{"compound": "AcZnPO", "space_group": "R-3m", "method": "MGGAC", "computed widest gap near the Fermi level [eV]": 1.705, "computed gap between filled and empty levels [eV]": 1.705}
{"compound": "RbCaH3", "space_group": "Pm-3m", "system": "substitutional yttrium impurity at the calcium site, dopant: Y, 7.14%", "method": "HSE", "computed widest gap near the Fermi level [eV]": 3.839, "largest spin moment on one atom [μB]": 0.160}
{"compound": "TlSe-type InGaTe2", "system": "substitutional sulfur impurity at the tellurium site, dopant: S, 6.25%", "method": "r²SCANh", "computed widest gap near the Fermi level [eV]": 0.420, "computed gap between filled and empty levels [eV]": 0.420}
{"compound": "BeCdGe2As4", "space_group": "I-4", "method": "DSH", "computed widest gap near the Fermi level [eV]": 1.029, "computed gap between filled and empty levels [eV]": 1.029}
{"compound": "Cd3ZnSe2Te2", "space_group": "Pmm2", "system": "neutral zinc on the cadmium site (site 3 of 3), supercell of 32 atoms", "method": "HSE", "computed widest gap near the Fermi level [eV]": 1.340, "computed gap between filled and empty levels [eV]": 1.340}
{"compound": "LiH2SeI", "space_group": "Pmma", "system": "neutral vacant lithium site, supercell of 40 atoms", "method": "GGA-PBEsol", "computed widest gap near the Fermi level [eV]": 3.085, "computed gap between filled and empty levels [eV]": 0.000}
{"compound": "KIrS2", "space_group": "R-3m", "method": "HSE", "computed widest gap near the Fermi level [eV]": 2.317, "computed gap between filled and empty levels [eV]": 2.317}
{"compound": "Rb2NaCrCl6", "space_group": "Fm-3m", "system": "Zn substituting for Cr, 1 in 4", "method": "r²SCAN", "computed widest gap near the Fermi level [eV]": 2.322, "computed gap between filled and empty levels [eV]": 0.000}
{"compound": "Na3LuCl6", "space_group": "R3", "method": "LDA", "computed widest gap near the Fermi level [eV]": 5.090, "computed gap between filled and empty levels [eV]": 5.090}
{"compound": "La4LuScO9", "space_group": "Cm", "system": "N substituting for O (site 1 of 9), 1 in 18", "method": "HSE12s", "computed widest gap near the Fermi level [eV]": 2.817, "computed gap between filled and empty levels [eV]": 2.817, "net spin moment of the cell [μB]": 1, "largest spin moment on one atom [μB]": 0.805}
{"compound": "RbMg4Bi3", "space_group": "P4/mmm", "system": "substitutional cesium impurity at the rubidium site, 1/4 substitution", "method": "HSE", "computed widest gap near the Fermi level [eV]": 1.048, "computed gap between filled and empty levels [eV]": 1.048}
{"compound": "FrNa2P", "space_group": "Pmmn", "system": "substitutional carbon impurity at the phosphorus site, 1/8 substitution", "method": "HISS", "remark": "doubtful: the moment doesn't fit the electron count, so bands are partly filled on this k-mesh", "computed widest gap near the Fermi level [eV]": 0.500, "computed gap between filled and empty levels [eV]": 0.000, "net spin moment of the cell [μB]": 1.25, "largest spin moment on one atom [μB]": 1.008}
{"compound": "Cu2ZnI4", "space_group": "P-42m", "system": "Hg substituting for Zn, 1 in 4", "measured": "Cu2ZnI4 (I-42m): band gap 3.1 eV (film, optical absorption)", "method": "GFN1-xTB (tight binding)", "computed widest gap near the Fermi level [eV]": 2.428, "computed gap between filled and empty levels [eV]": 2.428}
{"compound": "Na2LiTaS4", "space_group": "P-42m", "system": "substitutional tungsten impurity at the tantalum site, 1/4 substitution", "method": "DSH", "remark": "doubtful", "computed widest gap near the Fermi level [eV]": 3.393}
{"compound": "CdZn6S7", "space_group": "C2", "system": "substitutional antimony impurity at the zinc site (site 3 of 3), 1/12 substitution", "method": "HSE", "remark": "doubtful: the run may have ended in a false, metastable or unconverged electronic or spin state", "computed widest gap near the Fermi level [eV]": 1.223, "computed gap between filled and empty levels [eV]": 0.000, "net spin moment of the cell [μB]": 0.000, "largest spin moment on one atom [μB]": 0.000}
{"compound": "α-NiMoO4", "measured": "band gap 2.2 eV, ordered moment 1.62 μB (for Ni, 1.5 K, neutron powder diffraction)", "method": "N12-SX", "computed widest gap near the Fermi level [eV]": 3.737, "computed gap between filled and empty levels [eV]": 3.737, "largest spin moment on one atom [μB]": 1.695}